DFT results

Task: estimate the DFT-HSE06 result for NaInSi2O6 clinopyroxene.
Answer: computed least direct gap 5.72 eV

Q: What does DFT-HSE06 give for MgGa2SiN4 (space group I-42m)?
A: The computed least direct gap is 4.42 eV and the computed band gap with spin-orbit coupling is 4.24 eV.

Q: What does DFT-HSE06 give for the neodymium zinc platinum oxide Nd2ZnPtO6 (space group P21/c) (remark: 4f levels left out)?
A: The computed least direct gap is 3.39 eV.

Task: estimate the DFT-r2SCAN result for the calcium vanadium oxide Ca3V4O13 (space group C2/c) (spin-paired calculation).
Answer: computed least direct gap 3.36 eV

Task: estimate the DFT-HSE06 result for half-Heusler TiPdSn.
Answer: computed least direct gap 1.67 eV

Task: estimate the r²SCAN0 result for Bi2Si3O9 (space group P63/m).
Answer: computed least direct gap 6.42 eV, density 5.64 g/cm³ and energy above competing phases 0 meV/atom

Task: estimate the DFT-HSE06 result for rhombohedral cadmium metastannate.
Answer: computed least direct gap 2.87 eV and computed band gap with spin-orbit coupling 2.79 eV
In experiments on CdSnO3 (R-3), the band gap is 3.07 eV (ilmenite).

Task: estimate the DFT-HSE06 result for Cu2ZnSnTe3S (space group Cm).
Answer: computed least direct gap 0.65 eV and computed band gap with spin-orbit coupling 0.38 eV

Task: estimate the DFT-HSE06 result for Ge4Se3S (space group Pmn21).
Answer: computed least direct gap 1.08 eV, computed band gap with spin-orbit coupling 1.01 eV, density 5.09 g/cm³ and energy above competing phases 102 meV/atom
In experiments on GeS0.25Se0.75 (alloy, Pnma), the band gap is 1.27 eV (nanostructure, diffuse reflectance).

Task: estimate the vdW-DF-cx result for Bi2GeTe4 (space group R-3m).
Answer: computed least direct gap 0.46 eV
In experiments on it, the band gap is 0.18 eV.

Task: estimate the DFT-HSE06 result for rubidium thulium double tungstate (RbTmW2O8) (space group P-3m1) (remark: 4f levels left out).
Answer: computed least direct gap 6.38 eV

Q: What does DFT-HSE06 give for AgBiTe2 (space group R-3m)?
A: The computed least direct gap is 1.38 eV.
Experiment gives AgBiTe2 (rocksalt (B1), Fm-3m) a band gap of 0.3 eV.

Q: What does DFT-HSE06 give for Hg4I7Br (space group P-1)?
A: The computed least direct gap is 2.05 eV and the computed band gap with spin-orbit coupling is 1.74 eV.

Q: What does DFT-HSE06 give for the calcium tungsten oxide Ca2WO5 (space group P21/c)?
A: The computed least direct gap is 4.24 eV and the computed band gap with spin-orbit coupling is 4.18 eV.

Q: What does DFT-HSE06 give for the tantalum vanadium oxide TaVO4 (space group I41md)?
A: The computed least direct gap is 2.81 eV.

Task: estimate the DFT-HSE06 result for strontium tungstate (SrWO4) (space group P21/c).
Answer: computed least direct gap 5.44 eV

Q: What does DFT-HSE06 give for the strontium tin selenide SrSn3Se4 (space group Cmmm)?
A: The computed least direct gap is 0.08 eV and the computed band gap with spin-orbit coupling is 0.00 eV.

Q: What does DFT-HSE06 give for SrBeSbH (space group P3m1)?
A: The computed least direct gap is 2.76 eV.

Q: What does DFT-HSE06 give for Ag2CdSiTe4 (space group I-42m)?
A: The computed least direct gap is 1.07 eV and the computed band gap with spin-orbit coupling is 0.84 eV.

Task: estimate the DFT-HSE06 result for the rubidium gadolinium silver sulfide RbGd2AgS4 (space group Cmcm).
Answer: computed least direct gap 2.36 eV and computed band gap with spin-orbit coupling 2.24 eV

Task: estimate the DFT-HSE06 result for the lanthanum zinc oxide La2ZnO4 (space group Pnma).
Answer: computed least direct gap 4.44 eV

Task: estimate the DFT-HSE06 result for the cerium hafnium oxide Ce5Hf2O12 (space group C2/m).
Answer: computed least direct gap 0.25 eV

Q: What does DFT-HSE06 give for calcium nitride bromide (Ca2NBr) (space group R-3m)?
A: The computed least direct gap is 3.55 eV and the computed band gap with spin-orbit coupling is 3.54 eV.

Q: What does DFT-HSE06 give for MgAlCrO4 (space group Imma)?
A: The computed least direct gap is 5.26 eV.